When TlPbI3 (Cmcm) is measured, the band gap is 2.25 eV (single crystal). According to B3LYP, thallium lead iodide (TlPbI<sub>3</sub>) (Cmcm, #63) has a calculated energy band gap of 3.35 eV.